Q: What does PBE+rVV10L give for Bi3SbTe6 (Pm) (+3% biaxial strain in the (001) plane) (remark: doubtful: it includes the strain energy of another functional's geometry)?
A: The energy relative to the unstrained structure is 4.531 meV per atom.

Task: estimate the PET-MAD-S 1.6 (machine-learned potential) result for monoclinic ordered Ta0.5Nb0.5C (C2/m, monoclinic) (chemically ordered, R-3m).
Answer: E − E(Cm ordering) -1.409 meV per atom

Q: What does SevenNet-l3i5 (machine-learned potential) give for tetragonal Cs2AuPBr6 (P4/mmm, tetragonal)?
A: The V/N is 32.9 Å³/atom.

In the lab, LaGaO3 (R-3c) shows a volume of 11.91 Å³/atom (diffraction).
Q: What does PET-OMat-S (machine-learned potential) give for rhombohedral LaGaO3?
A: The V/N is 12.2 Å³/atom.

Task: estimate the DFT (PBE) result for CuAu-ordered GaAs0.5Sb0.5.
Answer: average nearest-neighbor distance 2.565 Å, cell length a 4.239 Å, length of lattice vector c 5.978 Å and mean distance between the gallium site and the 4 closest atoms 2.595 Å

Q: What does r2SCAN meta-GGA give for SnPbCl4 (P2/m)?
A: The conduction-band effective mass is 0.55 m_e.

Q: What does r2SCAN meta-GGA give for trigonal TaSi4C5 (P3m1, trigonal) ((0001) plane strained biaxially by +0.75%)?
A: The V/N is 11.3 Å³/atom.

Q: What does r2SCAN meta-GGA give for tetragonal Ca3Zr3In2C2 (P-4m2, tetragonal)?
A: The ρ is 4.995 g cm⁻³, the average nearest-neighbor distance is 2.536 Å, the cell length a is 4.734 Å, the length of lattice vector c is 9.607 Å and the mean distance between the calcium site and the 2 closest atoms is 2.453 Å.

Q: What does DFT (PBEsol) give for tetragonal Na2Mn2AsSb (P4mm, tetragonal) (under uniaxial strain of -2.4% in the [110] direction)?
A: The maximum spin magnetic moment on a single atom is 3.406 μB, the energy relative to the unstrained structure is 2.623 meV per atom and the axial stress under uniaxial loading (tensile positive) is -1.666 GPa.

Task: estimate the DFT-LDA result for Zr2CN (R-3m).
Answer: density of states N(E) averaged over approximately E_F ± 0.2 eV 0.252 states/eV per atom and mean magnitude of the group velocity on the Fermi surface 8.250 10⁵ m/s

Q: What does DFT (PBE) give for ScInAl2N4 (P2/m) (-1% biaxial strain in the (001) plane)?
A: The V/N is 10.2 Å³/atom.

Q: What does DFT (PBE) give for rhombohedral Lu3GaO6 (R3, rhombohedral)?
A: The conduction-band effective mass is 0.38 m_e.

Q: What does SCAN give for Ge4Se3Te (Pm) (remark: doubtful: it includes the strain energy of another functional's geometry)?
A: The formation energy per atom is -0.13 eV/atom.

Q: What does PET-OMat-S (machine-learned potential) give for monoclinic Ti3Ni3Al2 (Pm, monoclinic) (under uniaxial strain of -1% in the [001] direction)?
A: The V/N is 13.8 Å³/atom.

Q: What does PET-MAD-S 1.6 (machine-learned potential) give for rhombohedral ordered KCl0.75Br0.25 (R-3m, rhombohedral)?
A: The bulk modulus is 18 GPa.

Q: What does rev-vdW-DF2 give for MnBi2Te4 (R-3m)?
A: The magnetic moment per atom is 0.71 μ_B/atom.

Q: What does DFT-LDA give for tetragonal RbLi2CaSe4 (I4mm, tetragonal) (remark: doubtful)?
A: The density of states N(E) averaged over approximately E_F ± 0.2 eV is 0.200 states/eV per atom.

Task: estimate the DFT (PBE) result for Ba2CaMoO6 (Fm-3m) (at 3 GPa).
Answer: theoretical electronic band gap 2.16 eV

Q: What does DFT (PBEsol) give for triclinic Na4TeO5 (P-1, triclinic) ((001) plane strained biaxially by +1.2%)?
A: The energy relative to the unstrained structure is 1.127 meV per atom and the average in-plane stress (tensile positive) is 1.423 GPa.

Task: estimate the MACE-MPA-0 (machine-learned potential) result for Bi2AlFeO6 (R3) (remark: not the ground state).
Answer: C44 41.17 GPa, Poisson's ratio (Hill) 0.299, polycrystalline longitudinal elastic wave velocity v_l 4.592 km s⁻¹, polycrystalline transverse sound velocity 2.456 km s⁻¹ and Debye characteristic temperature from elastic data 353.3 K

Task: estimate the PBE+D3(BJ) result for orthorhombic InOBr (Pmmn, orthorhombic) (under uniaxial strain of +4.5% in the [010] direction).
Answer: lowest zone-centre optic mode frequency (negative when imaginary) 50.06 cm⁻¹, mean clamped-ion dielectric constant 4.201 and orientationally averaged refractive index in the long-wavelength limit 2.050

Task: estimate the CHGNet 0.3.0 (machine-learned potential) result for cubic ZrOS (P213, cubic).
Answer: polycrystalline shear modulus in the Voigt-Reuss-Hill approximation 14.42 GPa, Young's modulus (Voigt–Reuss–Hill average) 41.46 GPa, C11 118.8 GPa, C12 108.0 GPa, C44 27.12 GPa and Poisson's ratio (Hill) 0.438

Q: What does PET-MAD-S 1.6 (machine-learned potential) give for trigonal In3Ga3P5As (P3m1, trigonal)?
A: The polycrystalline shear modulus in the Voigt-Reuss-Hill approximation is 36.81 GPa, the Young's modulus (Voigt–Reuss–Hill average) is 93.67 GPa, the C11 is 122.5 GPa, the C12 is 43.62 GPa, the C13 is 35.15 GPa and the C33 is 145.3 GPa.

Measurements on AuAgTe4 (P2/c) find a volume of 27.76 Å³/atom (diffraction).
Task: estimate the PBE+D3(BJ) result for sylvanite AuAgTe4.
Answer: V/N 27.6 Å³/atom

Task: estimate the MACE-MPA-0 (machine-learned potential) result for monoclinic HfTi5C2N2 (C2, monoclinic).
Answer: V/N 12.1 Å³/atom

Task: estimate the DFT (PBEsol) result for Fe5Co3PtNi (Amm2) (+2% biaxial strain in the (001) plane).
Answer: cell length a 3.623 Å, unit cell dimension b 3.696 Å, length of lattice vector c 17.02 Å, ρ 10.34 g cm⁻³, average nearest-neighbor distance 2.455 Å and minimum first-shell distance around Fe 2.418 Å

Task: estimate the rVV10 result for hexagonal GeSb2Te4.
Answer: C33 45.64 GPa and C44 27.33 GPa

Q: What does DFT (PBE) give for orthorhombic PdHg2Zn (Pmm2, orthorhombic)?
A: The density of states N(E) averaged over approximately E_F ± 0.2 eV is 0.323 states/eV per atom and the mean magnitude of the group velocity on the Fermi surface is 9.232 10⁵ m/s.

Q: What does PET-OMat-S (machine-learned potential) give for tetragonal Fe6MnPt (P4/mmm, tetragonal)?
A: The bulk modulus is 156 GPa.

Task: estimate the DFT (PBE) result for NiAs-type BiRh (P63/mmc).
Answer: ρ_0λ within the basal plane 8.494 10⁻¹⁶ Ω m² and ρλ along the c-axis 11.00 10⁻¹⁶ Ω m²

Task: estimate the DFT (PBE) result for cubic AuAg (Pm-3m, cubic).
Answer: density of states N(E) averaged over approximately E_F ± 0.2 eV 0.290 states/eV per atom and relative energy E_rel vs. the CuPt-type polymorph 27.34 meV per atom

Task: estimate the PBE+D3(BJ) result for TiS2 (P63mc).
Answer: density of states N(E) averaged over approximately E_F ± 0.2 eV 0.180 states/eV per atom, polycrystalline shear modulus in the Voigt-Reuss-Hill approximation 25.45 GPa, Young's modulus (Voigt–Reuss–Hill average) 63.77 GPa, C11 141.2 GPa, C12 28.80 GPa and C13 12.74 GPa